RhSn4 (P3121): calculated and measured properties

Lattice constant c
- experiment: 8.616 Å (single crystal, 300 K, X-ray diffraction)
- experiment: 8.614 Å (single crystal, single-crystal X-ray diffraction)
- calculated, DFT-r2SCAN: 8.653 Å

Debye temperature
- experiment: 270 K (single crystal, calorimetric, low-temperature specific heat)
- calculated, DFT-r2SCAN: 256 K

Lattice constant a
- experiment: 6.784 Å (single crystal, 300 K, X-ray diffraction)
- experiment: 6.774 Å (single crystal, single-crystal X-ray diffraction)
- calculated, DFT-r2SCAN: 6.835 Å